Relaxed structures from a DFT study of interstitial Ni in GeO2 (P42/mnm)

They can include metastable forms and reference structures, such as a clean host or a free molecule. Learned potentials proposed many of the starting structures, and made any amorphous part.

A periodic cell (Ge32NiO64, charge +1, net moment 1 μB), relaxed in HSE06 with forces of up to 0.16 eV/Å left:
97
Lattice="0 8.8233 -5.7402 8.8233 0 -5.7402 -8.8233 0 -5.7402" pbc="T T T"
O 0.825 7.858 -15.712
O 1.361 5.727 -14.318
O -1.361 7.468 -14.345
Ge 0.013 8.814 -14.339
O 0.859 3.626 -12.927
O -0.871 5.275 -12.911
Ge -2.194 6.616 -12.906
Ge 2.222 6.62 -12.904
O -3.543 7.981 -12.915
O 0.868 7.973 -12.909
O 5.263 7.967 -12.917
O 1.248 1.678 -11.476
O -1.342 3.054 -11.477
O 3.112 3.121 -11.475
Ge -0.013 4.439 -11.479
Ge 4.439 4.434 -11.474
O -3.07 5.77 -11.477
O 1.354 5.777 -11.477
O 5.757 5.762 -11.475
O -5.71 7.349 -11.462
O 7.414 7.428 -11.481
O -1.354 7.483 -11.481
O 3.072 7.472 -11.475
Ge 4.407 8.82 -11.474
Ge 8.594 8.751 -11.516
O 0.864 7.97 -10.056
O -0.87 0.821 -10.047
Ge -2.216 2.208 -10.045
Ge 2.207 2.368 -10.022
O -3.545 3.549 -10.045
O 0.86 3.642 -10.022
O 5.291 3.568 -10.034
O -5.26 5.215 -10.032
O -0.871 5.277 -10.044
O 3.571 5.275 -10.034
Ge -6.603 6.481 -10.001
Ge -2.196 6.614 -10.05
Ge 2.215 6.618 -10.045
Ge 6.585 6.598 -10.015
O -3.538 7.976 -10.041
O 5.26 7.968 -10.033
Ge 4.407 0.003 -8.605
O -3.07 1.357 -8.599
O 1.364 1.374 -8.64
O 5.766 1.359 -8.609
O -5.74 3.062 -8.612
O -1.337 3.053 -8.625
O 3.078 3.083 -8.589
O 7.483 3.06 -8.594
Ge -4.386 4.397 -8.597
Ge -0.016 4.432 -8.598
Ge 4.429 4.418 -8.607
Ge 8.806 4.42 -8.611
O 1.356 5.747 -8.62
O -3.072 5.755 -8.625
O 5.753 5.763 -8.588
O -5.754 7.451 -8.62
O -1.369 7.466 -8.615
O 3.059 7.462 -8.593
Ge 0.015 8.813 -8.633
O -0.841 0.858 -7.183
O 3.554 0.851 -7.174
Ge -2.177 2.22 -7.189
Ge 2.198 2.199 -7.17
Ge 6.604 2.219 -7.171
Ge -6.618 2.325 -7.186
O -3.526 3.563 -7.172
O 0.849 3.557 -7.177
O 5.275 3.556 -7.17
O 3.56 5.24 -7.171
O -5.247 5.27 -7.176
O -0.869 5.266 -7.171
Ge 2.202 6.541 -7.192
Ge -2.242 6.592 -7.202
O 0.802 7.893 -7.233
O -5.298 0.838 -7.118
Ge -4.256 0.04 -5.737
Ge 0.007 0 -5.743
O 5.769 1.341 -5.737
O -3.012 1.373 -5.741
O 1.349 1.352 -5.738
O 3.062 3.047 -5.737
O -1.338 3.062 -5.737
Ge -0.007 4.394 -5.736
Ge 4.423 4.391 -5.739
O 1.341 5.73 -5.734
Ni -6.854 0.02 -5.5
O -5.227 0.885 -4.322
O -0.845 0.857 -4.303
O 3.551 0.851 -4.295
Ge -2.183 2.223 -4.288
Ge 2.197 2.199 -4.301
O 0.854 3.559 -4.296
O -0.866 5.266 -4.301
Ge 4.391 0.001 -2.861
O 1.356 1.369 -2.846
O -0.88 0.84 -1.454

A periodic cell (Ge32NiO64), relaxed in HSE06 with forces of up to 0.15 eV/Å left:
97
Lattice="0 8.8233 -5.7402 8.8233 0 -5.7402 -8.8233 0 -5.7402" pbc="T T T"
O 0.831 7.65 -15.482
O -1.388 7.471 -14.327
Ge -0.002 8.81 -14.331
O 0.86 3.589 -12.928
O -0.861 5.272 -12.916
Ge -2.205 6.619 -12.907
Ge 2.226 6.606 -12.903
O -3.549 7.976 -12.92
O 0.866 7.966 -12.887
O 5.279 7.974 -12.917
Ge 8.539 8.798 -11.553
O 1.393 1.683 -11.54
O -1.336 3.041 -11.481
Ge -0.004 4.42 -11.493
O -3.063 5.771 -11.48
O 1.369 5.759 -11.476
O -5.729 7.423 -11.483
O -1.356 7.477 -11.482
O 3.082 7.466 -11.479
Ge 0.008 8.819 -11.486
Ge 4.411 8.822 -11.483
Ge 2.234 2.382 -10.054
O -3.538 3.56 -10.057
O -0.863 5.27 -10.054
Ge -2.196 6.624 -10.054
O -3.553 7.981 -10.053
O 0.871 7.964 -10.079
O -0.973 0.813 -9.989
Ge -2.22 2.21 -10.034
O 0.861 3.623 -10.033
O 5.305 3.584 -10.027
O -5.235 5.231 -10.048
O 3.584 5.286 -10.037
Ge -6.585 6.482 -9.996
Ge 2.223 6.613 -10.047
Ge 6.6 6.6 -10.012
O 5.273 7.973 -10.045
Ge 0.041 8.814 -8.654
O -3.097 1.381 -8.59
O 1.343 1.404 -8.616
O 5.733 1.369 -8.627
O -5.722 3.074 -8.637
O -1.338 3.062 -8.613
O 3.087 3.081 -8.6
Ge -8.816 4.407 -8.604
Ge -4.373 4.406 -8.602
Ge -0.008 4.435 -8.604
Ge 4.422 4.435 -8.608
O 1.38 5.733 -8.627
O -3.063 5.758 -8.631
O 5.757 5.761 -8.594
O -5.711 7.424 -8.596
O -1.373 7.473 -8.629
O 3.077 7.469 -8.616
Ge -4.414 8.811 -8.611
O -7.375 5.627 -8.547
O 0.808 7.882 -7.316
O 3.55 0.845 -7.186
O -5.266 0.854 -7.169
O -0.856 0.85 -7.169
Ge -2.193 2.211 -7.177
Ge 2.194 2.203 -7.176
Ge 6.595 2.228 -7.185
Ge -6.545 2.293 -7.211
O -3.505 3.577 -7.181
O 0.855 3.57 -7.177
O 5.276 3.567 -7.176
O -5.211 5.279 -7.174
O -0.861 5.275 -7.174
O 3.56 5.263 -7.174
Ge -2.231 6.597 -7.21
Ge 2.182 6.623 -7.189
Ge -4.368 0.001 -5.756
O 5.76 1.352 -5.753
Ge 4.42 4.405 -5.753
O -3.057 1.366 -5.736
O 1.348 1.356 -5.745
O -5.648 3.146 -5.743
O -1.339 3.06 -5.738
O 3.068 3.053 -5.749
Ge -4.358 4.444 -5.735
Ge 0.005 4.411 -5.739
O 1.36 5.744 -5.738
O -3.048 5.763 -5.734
O -1.414 7.423 -5.748
Ni -7.198 0.078 -5.045
O -5.319 0.828 -4.327
O -0.846 0.852 -4.313
O 3.559 0.856 -4.314
Ge -2.199 2.213 -4.303
Ge 2.202 2.2 -4.32
O 0.859 3.556 -4.31
O -0.849 5.268 -4.295
Ge 4.41 0.004 -2.874
O 1.372 1.376 -2.877
O -1.345 3.057 -2.868
O -0.908 0.853 -1.505

A periodic cell (Ge32NiO64, charge +4, net moment 2 μB), relaxed in HSE06 with forces of up to 0.13 eV/Å left:
97
Lattice="0 8.8233 -5.7402 8.8233 0 -5.7402 -8.8233 0 -5.7402" pbc="T T T"
O 0.929 8.05 -15.903
O -1.304 7.458 -14.371
O 1.312 5.768 -14.334
Ge 4.39 8.797 -14.337
O 0.84 3.607 -12.91
O -0.869 5.264 -12.912
Ge -2.162 6.606 -12.91
Ge 2.202 6.622 -12.904
O -3.509 7.982 -12.932
O 0.871 7.991 -12.921
O 5.26 7.961 -12.917
O 1.269 1.492 -11.474
O -1.355 3.042 -11.474
O 3.064 3.095 -11.474
Ge -4.379 4.392 -11.474
Ge -0.037 4.435 -11.474
Ge 4.421 4.439 -11.474
O -3.061 5.784 -11.474
O 1.333 5.784 -11.474
O 5.741 5.761 -11.474
O -5.685 7.335 -11.474
O 7.41 7.412 -11.474
O -1.342 7.489 -11.474
O 3.062 7.471 -11.474
Ge 4.405 8.813 -11.474
Ge 8.507 8.792 -11.474
O -0.907 0.845 -10.016
Ge -2.254 2.22 -10.038
Ge 2.188 2.373 -10.003
O -3.547 3.562 -10.036
O 0.84 3.607 -10.038
O 5.279 3.57 -10.046
O -5.256 5.219 -10.038
O -0.869 5.264 -10.036
O 3.547 5.265 -10.03
Ge -6.604 6.453 -10.003
Ge -2.162 6.606 -10.038
Ge 2.202 6.622 -10.044
Ge 6.583 6.582 -10.017
O -3.509 7.982 -10.016
O 0.871 7.991 -10.027
O 5.26 7.961 -10.031
Ge 0.017 0.029 -8.597
O -3.112 1.369 -8.577
O 1.359 1.381 -8.635
O 5.712 1.368 -8.631
O -5.728 3.058 -8.614
O -1.351 3.055 -8.624
O 3.095 3.059 -8.594
O 7.473 3.055 -8.584
Ge -4.383 4.412 -8.591
Ge -0.033 4.414 -8.592
Ge 4.441 4.412 -8.616
Ge 8.791 4.414 -8.617
O -3.065 5.771 -8.624
O 1.312 5.768 -8.614
O 5.758 5.771 -8.584
O -5.775 7.446 -8.635
O 3.048 7.446 -8.573
O -1.304 7.458 -8.577
Ge 4.39 8.798 -8.611
O 3.536 0.836 -7.181
O -0.853 0.865 -7.177
Ge -2.175 2.244 -7.191
Ge 2.205 2.204 -7.164
Ge 6.569 2.22 -7.17
Ge -6.635 2.373 -7.205
O -3.544 3.57 -7.162
O 0.86 3.561 -7.178
O 5.277 3.562 -7.172
O 3.568 5.219 -7.17
O -5.276 5.265 -7.178
O -0.872 5.256 -7.162
Ge 2.219 6.453 -7.205
Ge -2.241 6.582 -7.191
O -5.345 0.777 -7.046
O 0.928 8.05 -7.046
Ni -6.62 0.002 -5.734
Ge -4.099 0.034 -5.734
Ge 0.002 0.013 -5.734
O 5.749 1.337 -5.734
O -3.003 1.414 -5.734
O 1.345 1.356 -5.734
O 3.075 3.042 -5.734
O -1.333 3.065 -5.734
Ge -0.014 4.387 -5.734
O 1.344 5.731 -5.734
O -5.344 0.777 -4.422
O 3.536 0.836 -4.288
O -0.853 0.865 -4.291
Ge -2.175 2.244 -4.277
Ge 2.205 2.204 -4.304
O 0.86 3.561 -4.29
O -0.872 5.256 -4.306
Ge 0.017 0.029 -2.871
O 1.359 1.38 -2.833
O -0.907 0.845 -1.452

A periodic cell (Ge32NiO64, charge +4), relaxed in DD-RSH-CAM with forces of up to 0.17 eV/Å left:
97
Lattice="0 8.8233 -5.7402 8.8233 0 -5.7402 -8.8233 0 -5.7402" pbc="T T T"
O 1.027 8.112 -15.993
O 1.32 5.787 -14.35
O -1.282 7.465 -14.388
O 0.831 3.622 -12.916
O -0.858 5.268 -12.924
Ge -2.141 6.603 -12.918
Ge 2.204 6.631 -12.908
O -3.508 7.994 -12.944
O 0.873 8.012 -12.938
O 5.281 7.953 -12.905
O 1.28 1.49 -11.481
O -1.356 3.043 -11.481
O 3.049 3.103 -11.481
Ge -4.36 4.379 -11.481
Ge -0.041 4.454 -11.481
Ge 4.424 4.458 -11.481
O -3.046 5.79 -11.481
O 1.333 5.798 -11.48
O 5.762 5.765 -11.481
O -5.684 7.345 -11.481
O -1.341 7.494 -11.481
O 3.06 7.471 -11.48
Ge 4.403 8.808 -11.48
Ge 8.497 8.807 -11.481
O 5.278 3.581 -10.056
Ge 2.204 6.631 -10.053
O 5.281 7.953 -10.056
O -0.894 0.839 -10.018
Ge -2.26 2.229 -10.044
Ge 2.166 2.405 -10.011
O -3.543 3.564 -10.037
O 0.83 3.622 -10.045
O -5.232 5.21 -10.045
O -0.858 5.268 -10.037
O 3.556 5.268 -10.034
Ge -6.567 6.427 -10.009
Ge -2.141 6.603 -10.043
Ge 6.604 6.575 -10.028
O -3.507 7.993 -10.017
O 0.873 8.012 -10.023
Ge 4.424 8.756 -8.655
Ge -0.001 0.076 -8.568
O -3.119 1.367 -8.573
O 1.359 1.394 -8.644
O 5.704 1.367 -8.648
O -5.722 3.045 -8.611
O 3.101 3.045 -8.611
O -1.356 3.05 -8.63
O 7.468 3.05 -8.592
Ge -4.372 4.414 -8.59
Ge -0.03 4.418 -8.59
Ge 4.452 4.414 -8.631
Ge 8.794 4.418 -8.631
O -3.045 5.782 -8.629
O 1.32 5.787 -8.611
O 5.778 5.782 -8.592
O -5.759 7.439 -8.645
O 3.065 7.439 -8.576
O -1.282 7.465 -8.573
Ge -4.399 8.755 -8.566
O 3.549 0.82 -7.198
O -0.859 0.879 -7.166
Ge 2.218 2.202 -7.167
Ge 6.563 2.229 -7.178
Ge -2.181 2.257 -7.193
Ge -6.658 2.404 -7.21
O -3.545 3.581 -7.165
O 0.866 3.565 -7.188
O 5.28 3.564 -7.184
O 3.592 5.21 -7.176
O -5.267 5.267 -7.188
O -0.856 5.252 -7.165
Ge 2.256 6.427 -7.212
Ge -2.22 6.575 -7.193
O -5.426 0.72 -6.97
O 1.026 8.112 -6.967
Ni -6.612 0.008 -5.74
Ge -4.075 0.025 -5.74
Ge 0.019 0.024 -5.74
O 5.763 1.339 -5.741
O -3.021 1.425 -5.74
O 1.362 1.361 -5.74
O 3.09 3.035 -5.74
O -1.34 3.067 -5.741
Ge -0.001 4.375 -5.741
O 1.374 5.73 -5.741
O -1.379 7.408 -5.74
O -5.426 0.72 -4.512
O 3.549 0.82 -4.283
O -0.859 0.879 -4.315
Ge 2.218 2.202 -4.314
Ge -2.181 2.257 -4.287
O 0.866 3.565 -4.293
O -0.856 5.251 -4.316
Ge -0.002 0.077 -2.914
O 1.358 1.394 -2.837
O -0.894 0.839 -1.463

A periodic cell (Ge32NiO64, charge +3, net moment 1 μB), relaxed in DD-RSH-CAM with forces of up to 0.19 eV/Å left:
97
Lattice="0 8.8233 -5.7402 8.8233 0 -5.7402 -8.8233 0 -5.7402" pbc="T T T"
O 0.921 8.064 -15.91
O -1.314 7.457 -14.373
O 1.319 5.768 -14.337
Ge 4.395 8.795 -14.336
O 0.834 3.612 -12.908
O -0.862 5.266 -12.915
Ge -2.158 6.605 -12.909
Ge 2.203 6.628 -12.902
O -3.512 7.984 -12.924
O 0.867 7.995 -12.928
O 5.253 7.959 -12.917
O 1.301 1.496 -11.474
O -1.365 3.048 -11.474
O 3.059 3.101 -11.474
Ge -4.379 4.382 -11.474
Ge -0.037 4.445 -11.474
Ge 4.423 4.445 -11.474
O -3.051 5.779 -11.474
O 1.336 5.787 -11.474
O 5.745 5.761 -11.474
O -5.717 7.332 -11.474
O 7.397 7.41 -11.474
O -1.343 7.485 -11.474
O 3.054 7.47 -11.474
Ge 4.396 8.81 -11.474
Ge 8.494 8.778 -11.474
O -0.905 0.843 -10.024
Ge -2.258 2.221 -10.039
Ge 2.181 2.385 -10.004
O -3.554 3.56 -10.034
O 0.834 3.612 -10.04
O 5.277 3.572 -10.046
O -5.25 5.215 -10.04
O -0.862 5.266 -10.034
O 3.555 5.264 -10.028
Ge -6.597 6.441 -10.004
Ge -2.158 6.605 -10.04
Ge 2.203 6.628 -10.046
Ge 6.576 6.58 -10.014
O -3.511 7.983 -10.024
O 0.867 7.995 -10.021
O 5.253 7.959 -10.031
Ge 0.013 0.032 -8.596
O -3.101 1.37 -8.575
O 1.362 1.387 -8.64
O 5.722 1.369 -8.633
O -5.735 3.059 -8.611
O -1.355 3.056 -8.626
O 3.088 3.059 -8.597
O 7.469 3.056 -8.582
Ge -4.383 4.411 -8.588
Ge -0.033 4.416 -8.588
Ge 4.44 4.411 -8.62
Ge 8.791 4.416 -8.62
O -3.061 5.77 -8.626
O 1.32 5.767 -8.611
O 5.762 5.77 -8.582
O -5.778 7.439 -8.64
O 3.046 7.44 -8.568
O -1.315 7.457 -8.576
Ge 4.395 8.795 -8.613
O 3.541 0.831 -7.187
O -0.846 0.867 -7.177
Ge -2.168 2.246 -7.194
Ge 2.205 2.199 -7.162
Ge 6.565 2.221 -7.169
Ge -6.642 2.385 -7.204
O -3.546 3.572 -7.162
O 0.853 3.562 -7.18
O 5.269 3.56 -7.174
O 3.573 5.215 -7.169
O -5.269 5.264 -7.18
O -0.87 5.254 -7.163
Ge 2.226 6.441 -7.205
Ge -2.247 6.58 -7.194
O -5.337 0.762 -7.039
O 0.92 8.064 -7.039
Ni -6.62 0.002 -5.734
Ge -4.087 0.049 -5.734
Ge 0.012 0.016 -5.734
O 5.75 1.342 -5.734
O -2.99 1.416 -5.734
O 1.353 1.357 -5.734
O 3.071 3.039 -5.734
O -1.337 3.065 -5.734
Ge -0.016 4.381 -5.734
O 1.349 5.726 -5.734
O -5.336 0.762 -4.429
O 3.54 0.831 -4.281
O -0.846 0.867 -4.291
Ge -2.168 2.246 -4.274
Ge 2.204 2.199 -4.306
O 0.853 3.562 -4.288
O -0.87 5.255 -4.306
Ge 0.013 0.032 -2.872
O 1.362 1.387 -2.828
O -0.905 0.843 -1.444

A periodic cell (Ge32NiO64, charge +2, net moment 2 μB), relaxed in DD-RSH-CAM with forces of up to 0.11 eV/Å left:
97
Lattice="0 8.8233 -5.7402 8.8233 0 -5.7402 -8.8233 0 -5.7402" pbc="T T T"
O 0.864 8.036 -15.869
O -1.334 7.457 -14.366
Ge 4.392 8.816 -14.35
O 1.333 5.768 -14.348
O 0.836 3.642 -12.919
O -0.865 5.279 -12.916
Ge -2.171 6.607 -12.907
Ge 2.208 6.628 -12.91
O -3.505 7.978 -12.919
O 0.867 7.987 -12.926
O 5.246 7.966 -12.921
O 1.256 1.593 -11.474
O -1.364 3.062 -11.474
O 3.07 3.113 -11.474
Ge -4.381 4.374 -11.474
Ge 4.423 4.439 -11.474
Ge -0.036 4.452 -11.474
O -3.053 5.764 -11.474
O 1.342 5.791 -11.474
O 5.743 5.762 -11.474
O -5.673 7.233 -11.474
O 7.384 7.427 -11.474
O -1.341 7.48 -11.474
O 3.055 7.474 -11.474
Ge 4.396 8.817 -11.474
Ge 8.519 8.778 -11.474
O -0.911 0.848 -10.029
Ge -2.245 2.219 -10.04
Ge 2.158 2.379 -10.024
O -3.551 3.547 -10.033
O 0.836 3.642 -10.029
O 5.281 3.566 -10.046
O -5.252 5.184 -10.029
O -0.865 5.279 -10.033
O 3.561 5.267 -10.03
Ge -6.574 6.447 -10.022
Ge -2.171 6.607 -10.041
Ge 2.208 6.628 -10.038
Ge 6.57 6.59 -10.014
O -3.505 7.978 -10.029
O 0.867 7.987 -10.022
O 5.246 7.966 -10.026
Ge 0.015 0.011 -8.61
O -3.082 1.369 -8.582
O 1.355 1.385 -8.641
O 5.741 1.369 -8.626
O -5.75 3.058 -8.6
O -1.35 3.063 -8.623
O 3.073 3.058 -8.608
O 7.474 3.063 -8.586
Ge -4.388 4.397 -8.585
Ge -0.029 4.429 -8.585
Ge 4.436 4.397 -8.623
Ge 8.795 4.43 -8.622
O -3.066 5.764 -8.623
O 1.333 5.768 -8.601
O 5.757 5.763 -8.585
O -5.771 7.442 -8.641
O 3.053 7.442 -8.567
O -1.335 7.457 -8.582
Ge 4.392 8.816 -8.598
O 3.54 0.839 -7.186
O -0.838 0.86 -7.182
Ge -2.162 2.237 -7.194
Ge 2.199 2.198 -7.168
Ge 6.579 2.22 -7.169
Ge -6.665 2.379 -7.184
O 5.272 3.547 -7.175
O -3.543 3.566 -7.162
O 0.846 3.56 -7.178
O 3.571 5.184 -7.18
O -5.262 5.267 -7.178
O -0.873 5.261 -7.162
Ge 2.249 6.447 -7.186
Ge -2.254 6.59 -7.193
O -5.279 0.79 -7.08
O 0.863 8.036 -7.08
Ni -6.62 0.002 -5.734
Ge -4.112 0.048 -5.734
Ge 0.012 0.009 -5.734
O 5.749 1.348 -5.734
O -2.976 1.4 -5.734
O 1.352 1.353 -5.734
O 3.066 3.036 -5.734
O -1.336 3.065 -5.734
Ge -0.015 4.388 -5.734
O 1.338 5.714 -5.734
O -5.279 0.79 -4.388
O 3.54 0.839 -4.282
O -0.838 0.86 -4.286
Ge -2.162 2.237 -4.274
Ge 2.199 2.198 -4.299
O 0.846 3.56 -4.289
O -0.873 5.261 -4.306
Ge 0.015 0.011 -2.858
O 1.355 1.385 -2.826
O -0.911 0.848 -1.439

A periodic cell (Ge32NiO64, charge +1, net moment 1 μB), relaxed in DD-RSH-CAM with forces of up to 0.11 eV/Å left:
97
Lattice="0 8.8233 -5.7402 8.8233 0 -5.7402 -8.8233 0 -5.7402" pbc="T T T"
O 0.918 7.862 -15.613
O -1.359 7.456 -14.345
Ge 0.025 8.809 -14.329
O 0.849 3.619 -12.921
O -0.868 5.268 -12.911
Ge -2.19 6.617 -12.905
Ge 2.229 6.614 -12.899
O -3.544 7.98 -12.914
O 0.872 7.977 -12.896
O 5.267 7.971 -12.919
O 1.328 1.716 -11.454
O -1.348 3.041 -11.48
O 3.141 3.143 -11.474
Ge -0.021 4.44 -11.481
O -3.065 5.773 -11.48
O 1.364 5.774 -11.477
O 5.758 5.759 -11.476
O -5.769 7.35 -11.462
O 7.387 7.409 -11.485
O -1.356 7.481 -11.483
O 3.077 7.464 -11.474
Ge 4.407 8.815 -11.477
Ge 8.48 8.787 -11.539
Ge -2.195 6.615 -10.055
O 0.869 7.971 -10.071
O -0.903 0.818 -10.012
Ge -2.227 2.211 -10.038
Ge 2.209 2.432 -10.017
O -3.55 3.552 -10.049
O 5.298 3.58 -10.03
O 0.847 3.657 -10.022
O -5.255 5.209 -10.036
O -0.872 5.274 -10.048
O 3.581 5.275 -10.032
Ge -6.607 6.462 -9.987
Ge 2.222 6.614 -10.046
Ge 6.581 6.591 -10.012
O -3.539 7.977 -10.049
O 5.262 7.973 -10.032
O -3.083 1.368 -8.588
O 1.37 1.399 -8.641
O 5.736 1.372 -8.631
O -5.733 3.063 -8.612
O -1.342 3.057 -8.624
O 3.091 3.084 -8.587
O 7.473 3.061 -8.596
Ge -4.382 4.399 -8.597
Ge -0.021 4.439 -8.596
Ge 4.433 4.43 -8.607
Ge 8.808 4.416 -8.609
O -7.447 5.703 -8.562
O 1.369 5.73 -8.631
O -3.071 5.756 -8.632
O 5.757 5.769 -8.585
O -5.722 7.418 -8.603
O 3.075 7.447 -8.604
O -1.374 7.454 -8.62
Ge -4.423 8.807 -8.609
Ge 0.034 8.804 -8.646
Ge 4.386 8.818 -8.601
O 0.844 7.882 -7.302
O 3.554 0.843 -7.181
O -0.836 0.855 -7.181
Ge -2.172 2.227 -7.191
Ge 2.196 2.198 -7.169
Ge 6.582 2.225 -7.183
Ge -6.604 2.348 -7.184
O -3.518 3.57 -7.176
O 0.846 3.562 -7.178
O 5.269 3.563 -7.169
O 3.561 5.242 -7.168
O -5.234 5.266 -7.176
O -0.871 5.263 -7.174
Ge 2.188 6.542 -7.2
Ge -2.25 6.582 -7.21
O -5.307 0.817 -7.102
Ge 0.011 0.001 -5.744
Ge -4.232 0.051 -5.744
O 5.772 1.339 -5.741
O -3.008 1.385 -5.74
O 1.352 1.357 -5.737
O 3.059 3.044 -5.738
O -1.335 3.06 -5.737
Ge -4.37 4.439 -5.734
Ge -0.004 4.398 -5.734
Ge 4.418 4.395 -5.74
O 1.33 5.726 -5.73
Ni -6.901 0.021 -5.439
O -5.278 0.817 -4.36
O 3.555 0.847 -4.296
O -0.838 0.852 -4.306
Ge -2.179 2.229 -4.288
Ge 2.199 2.198 -4.301
O 0.851 3.558 -4.293
O -0.864 5.262 -4.295
O 1.366 1.38 -2.843
O -0.92 0.843 -1.506

A periodic cell (Ge32NiO64, charge +4, net moment 2 μB), relaxed in DD-RSH-CAM with forces of up to 0.18 eV/Å left:
97
Lattice="0 8.8233 -5.7402 8.8233 0 -5.7402 -8.8233 0 -5.7402" pbc="T T T"
O 0.906 8.077 -15.91
O -1.315 7.455 -14.37
O 1.313 5.764 -14.337
Ge 4.389 8.797 -14.345
O 0.83 3.621 -12.907
O -0.877 5.265 -12.916
Ge -2.188 6.588 -12.926
Ge 2.206 6.62 -12.9
O -3.511 7.971 -12.92
O 0.866 8.004 -12.908
O 5.244 7.971 -12.922
O 1.312 1.5 -11.474
O -1.366 3.047 -11.474
O 3.069 3.102 -11.474
Ge -4.355 4.39 -11.474
Ge -0.054 4.448 -11.474
Ge 4.428 4.452 -11.474
O -3.065 5.768 -11.474
O 1.329 5.793 -11.474
O 5.746 5.775 -11.474
O -5.739 7.315 -11.474
O -1.384 7.443 -11.474
O 7.397 7.413 -11.474
O 3.055 7.478 -11.474
Ge -0.108 8.72 -11.474
Ni -6.619 8.821 -11.474
Ge 4.406 8.809 -11.474
Ge 8.487 8.781 -11.474
O 5.292 3.584 -10.052
O -0.906 0.851 -10.021
Ge -2.254 2.214 -10.04
Ge 2.167 2.398 -10.025
O -3.555 3.556 -10.027
O 0.83 3.621 -10.041
O -5.253 5.199 -10.036
O -0.877 5.265 -10.033
O 3.557 5.271 -10.032
Ge -6.593 6.426 -9.999
Ge -2.188 6.588 -10.022
Ge 2.206 6.619 -10.049
Ge 6.583 6.591 -10.019
O -3.511 7.971 -10.028
O 0.866 8.004 -10.04
O 5.244 7.971 -10.026
Ge 0.023 0.036 -8.6
O -3.108 1.372 -8.571
O 1.383 1.401 -8.646
O 5.716 1.372 -8.637
O -1.349 3.047 -8.622
O 7.474 3.047 -8.586
O -5.708 3.074 -8.568
O 3.115 3.074 -8.641
Ge -4.363 4.424 -8.578
Ge -0.04 4.415 -8.592
Ge 4.46 4.424 -8.63
Ge 8.783 4.415 -8.616
O -3.065 5.772 -8.613
O 1.313 5.763 -8.611
O 5.758 5.772 -8.595
O -5.789 7.444 -8.639
O 3.034 7.444 -8.569
O -1.315 7.455 -8.578
Ge 4.388 8.797 -8.603
O 3.51 0.843 -7.176
O -0.838 0.859 -7.163
Ge 6.569 2.214 -7.168
Ge -2.172 2.255 -7.189
Ge 2.281 2.269 -7.233
Ge -6.657 2.398 -7.183
O 0.873 3.533 -7.171
O -3.532 3.584 -7.156
O 5.268 3.555 -7.18
O -0.864 5.243 -7.164
O 3.571 5.199 -7.172
O -5.266 5.27 -7.177
Ge 2.231 6.426 -7.209
Ge -2.24 6.59 -7.189
O -5.319 0.749 -7.035
O 0.906 8.077 -7.039
Ge -4.076 0.056 -5.734
O 1.329 1.339 -5.734
O 5.744 1.339 -5.734
O -2.98 1.417 -5.734
O 3.069 3.03 -5.734
O -1.314 3.059 -5.734
Ge -0.013 4.392 -5.734
O 1.341 5.719 -5.734
O -5.318 0.749 -4.433
O 3.509 0.843 -4.292
O -0.838 0.859 -4.305
Ge -2.172 2.255 -4.279
O 0.873 3.534 -4.296
O -0.865 5.243 -4.304
Ge 2.281 2.27 -4.235
Ge 0.023 0.036 -2.869
O 1.383 1.402 -2.822
O -0.906 0.851 -1.447

A periodic cell (Ge32NiO64, charge +4), relaxed in HSE06 with forces of up to 0.20 eV/Å left:
97
Lattice="0 8.8233 -5.7402 8.8233 0 -5.7402 -8.8233 0 -5.7402" pbc="T T T"
O 0.917 8.057 -15.906
O -1.307 7.461 -14.37
O 1.307 5.764 -14.335
Ge 4.386 8.794 -14.343
O 0.834 3.614 -12.907
O -0.877 5.268 -12.914
Ge -2.182 6.593 -12.923
Ge 2.209 6.619 -12.901
O -3.514 7.968 -12.925
O 0.874 8.005 -12.911
O 5.251 7.966 -12.923
O 1.282 1.502 -11.474
O -1.363 3.048 -11.474
O 3.075 3.097 -11.474
Ge -4.36 4.392 -11.474
Ge -0.051 4.446 -11.474
Ge 4.428 4.451 -11.474
O -3.065 5.771 -11.474
O 1.326 5.79 -11.474
O 5.745 5.772 -11.474
O -5.706 7.314 -11.474
O 7.406 7.414 -11.474
O -1.371 7.462 -11.474
O 3.06 7.473 -11.474
Ge -0.08 8.748 -11.474
Ni -6.619 8.82 -11.474
Ge 4.408 8.802 -11.474
Ge 8.5 8.788 -11.474
O -0.902 0.855 -10.018
Ge -2.255 2.215 -10.039
Ge 2.176 2.387 -10.02
O -3.553 3.554 -10.031
O 0.834 3.614 -10.041
O 5.289 3.579 -10.05
O -5.257 5.206 -10.037
O -0.877 5.268 -10.034
O 3.553 5.269 -10.03
Ge -6.6 6.438 -10.002
Ge -2.182 6.593 -10.025
Ge 2.209 6.619 -10.048
Ge 6.584 6.591 -10.019
O -3.513 7.968 -10.023
O 0.875 8.005 -10.037
O 5.251 7.966 -10.025
Ge 0.025 0.036 -8.599
O -3.113 1.366 -8.572
O 1.377 1.389 -8.645
O 5.71 1.366 -8.636
O -1.346 3.048 -8.622
O 7.477 3.049 -8.585
O -5.708 3.069 -8.582
O 3.115 3.069 -8.626
Ge -4.368 4.421 -8.583
Ge -0.04 4.414 -8.594
Ge 4.455 4.421 -8.625
Ge 8.783 4.414 -8.614
O -3.067 5.772 -8.616
O 1.307 5.764 -8.613
O 5.756 5.773 -8.592
O -5.788 7.451 -8.641
O -1.307 7.461 -8.578
O 3.035 7.451 -8.567
Ge 4.386 8.794 -8.605
O 3.512 0.84 -7.173
O -0.836 0.871 -7.165
Ge 6.568 2.215 -7.169
Ge -2.176 2.255 -7.189
Ge 2.265 2.253 -7.217
Ge -6.648 2.387 -7.188
O 0.869 3.534 -7.169
O -3.534 3.579 -7.158
O 5.27 3.553 -7.177
O -0.868 5.249 -7.166
O 3.566 5.206 -7.171
O -5.271 5.269 -7.178
Ge 2.223 6.438 -7.206
Ge -2.239 6.59 -7.189
O -5.331 0.767 -7.038
O 0.916 8.057 -7.042
Ge -4.09 0.046 -5.734
O 1.334 1.34 -5.734
O 5.743 1.332 -5.734
O -2.988 1.414 -5.734
O 3.072 3.035 -5.734
O -1.322 3.064 -5.734
Ge -0.019 4.393 -5.734
O 1.333 5.723 -5.734
O -5.331 0.767 -4.43
O 3.511 0.84 -4.296
O -0.836 0.87 -4.303
Ge -2.175 2.255 -4.279
Ge 2.263 2.254 -4.251
O 0.868 3.535 -4.298
O -0.868 5.25 -4.302
Ge 0.025 0.037 -2.869
O 1.377 1.389 -2.823
O -0.903 0.855 -1.45
